ferroelectric RDP (rubidium dihydrogen phosphate), point defect F_O (next to 1 H and 1 P), substitution level 1/16 by mTASK => highest spin magnetic moment among all atomic sites 0.028 Bohr magnetons
PbRuTeO6 (P312) by r2SCAN => highest spin magnetic moment among all atomic sites 1.486 Bohr magnetons
manganese bismuth niobium oxide MnBiNbO5 (P1, no. 1) by WC => highest spin magnetic moment among all atomic sites 4.510 Bohr magnetons
wurtz-stannite AgCd2GaS4, point defect Bi_S (site 3 of 3), substitution level 1/16 by N12 (remark: doubtful: differences from other cells or methods may come from unequal k-meshes, smearings or other settings) => highest spin magnetic moment among all atomic sites 0.273 Bohr magnetons
MgMnF4 (C2/c), (001) surface, 7.3 Å film by r2SCAN+rVV10 => highest spin magnetic moment among all atomic sites 4.322 Bohr magnetons
strontium molybdenum aluminum oxide Sr4MoAlO8 (Cmmm, no. 65) by MGGAC (remark: doubtful: differences from other cells or methods may come from unequal k-meshes, smearings or other settings) => highest spin magnetic moment among all atomic sites 0.793 Bohr magnetons
rubidium plutonium chloride Rb2PuCl6 (P-3m1, no. 164), (10-10) slab, 6.3-Å-thick slab by HSE06 => highest spin magnetic moment among all atomic sites 3.901 Bohr magnetons
rubidium sodium manganese hydride Rb2NaMnH6 (P-3m1, no. 164), (11-20) slab, 8.9-Å-thick slab by HISS (remark: doubtful: the result may have an error that comes from the set-up or the analysis) => highest spin magnetic moment among all atomic sites 1.768 Bohr magnetons
cesium gold manganese bromide Cs2AuMnBr6 (I4/mmm, no. 139), (100) slab, 3.9-Å-thick slab by r2SCAN+rVV10 => highest spin magnetic moment among all atomic sites 3.914 Bohr magnetons
cesium lithium manganese telluride CsLiMnTe2 (I-4m2, no. 119) by r2SCAN (remark: not the ground state) => highest spin magnetic moment among all atomic sites 4.554 Bohr magnetons
Be12Cd4Zn8Te23Br (P3m1, no. 156) by r2SCAN+D4 (remark: doubtful: the moment doesn't fit the electron count, so bands are partly filled on this k-mesh) => highest spin magnetic moment among all atomic sites 0.042 Bohr magnetons
Cs3SO4F (P-43m, no. 215), point defect H_i×, supercell of 36 atoms by BLYP (remark: doubtful: differences from other cells or methods may come from unequal k-meshes, smearings or other settings) => highest spin magnetic moment among all atomic sites 0.368 Bohr magnetons
rock-salt lead selenide, point defect Gd_Pb, substitution level 1/16 by HSE06 (remark: doubtful) => highest spin magnetic moment among all atomic sites 6.882 Bohr magnetons
rubidium titanium selenide RbTiSe2, slab model of the (001) surface, ca. 8 Å thick, in the ordered crystal's own setting, outermost Se sites occupied by S by HISS => highest spin magnetic moment among all atomic sites 0.804 Bohr magnetons
cobalt platinum fluoride CoPtF6 (P-31c, no. 163) by TASK => highest spin magnetic moment among all atomic sites 2.831 Bohr magnetons
gadolinium oxytelluride (Gd2O2Te) (I4/mmm, no. 139), (101) slab, 11.2-Å-thick slab by PBEsol => highest spin magnetic moment among all atomic sites 6.773 Bohr magnetons
cesium indium chromium iodide Cs2InCrI6 (Fm-3m, no. 225), (110) slab, 12.5-Å-thick slab by PBEsol (remark: not the ground state) => highest spin magnetic moment among all atomic sites 3.135 Bohr magnetons
M-type gadolinium tantalate by r2SCAN => highest spin magnetic moment among all atomic sites 6.751 Bohr magnetons
iron(II) fluoride (FeF2), slab model of the (001) surface, approximately 10 Å thick, with H on the outermost F sites by r2SCAN => highest spin magnetic moment among all atomic sites 3.758 Bohr magnetons
FeGeOS (P2_12_12_1, no. 19), (010) slab, 7.2-Å-thick slab by HSE06 => highest spin magnetic moment among all atomic sites 3.290 Bohr magnetons
barium cerium zinc sulfide BaCe2ZnS5 (I4/mcm, no. 140) by r2SCAN => highest spin magnetic moment among all atomic sites 0.963 Bohr magnetons
Ba2CaSnSe4 (P2/m), Ag substituting for Sn, 1 in 4 by r2SCAN => highest spin magnetic moment among all atomic sites 0.089 Bohr magnetons
delafossite AgInO2 (R-3m), Hf substituting for Ag, 1 in 7 by r2SCAN+rVV10 (remark: doubtful: differences from other cells or methods may come from unequal k-meshes, smearings or other settings) => highest spin magnetic moment among all atomic sites 0.116 Bohr magnetons
NiGaO3 (R-3), (110) surface, 8.0 Å film by PBEsol => highest spin magnetic moment among all atomic sites 0.762 Bohr magnetons
Cr-Al compound Cr3Al4 (I4/mmm, no. 139), (100) slab, 6.0-Å-thick slab by MVS (remark: doubtful) => highest spin magnetic moment among all atomic sites 3.889 Bohr magnetons
RaCrS2, (001) film, about 9 Å thick (on the ordered crystal's own axes), with O for the outermost S by HSEsol => highest spin magnetic moment among all atomic sites 2.881 Bohr magnetons
BaMoF6, (11-20) film, about 11 Å thick (on the ordered crystal's own axes), with Cl for the outermost F by HSE06 => highest spin magnetic moment among all atomic sites 1.733 Bohr magnetons
Cs2FeH4 (I4/mmm) by PBEsol => highest spin magnetic moment among all atomic sites 1.944 Bohr magnetons
barium chromium sulfide Ba3Cr2S6 (R-3c, no. 167) by AM05 (remark: not the ground state) => highest spin magnetic moment among all atomic sites 3.129 Bohr magnetons
copper niobium oxide Cu3Nb2O8 (P-1, no. 2) by r2SCAN+D3(BJ) (remark: not the ground state) => highest spin magnetic moment among all atomic sites 0.681 Bohr magnetons [expt.: ordered moment = 0.89 μB (triclinic, polar helicoidal magnetic phase, powder, for Cu, 1.6 K)]
iron(III) fluoride (FeF3) (I4_1/amd, no. 141) by r2SCAN => highest spin magnetic moment among all atomic sites 4.154 Bohr magnetons [expt.: FeF3 (pyrochlore, Fd-3m): ordered moment = 3.32 μB (for Fe, neutron diffraction)]
cesium nickel iodide CsNiI3 (P6_3/mmc, no. 194), (10-10) slab, 20.5-Å-thick slab by r2SCAN (remark: not the ground state) => highest spin magnetic moment among all atomic sites 1.442 Bohr magnetons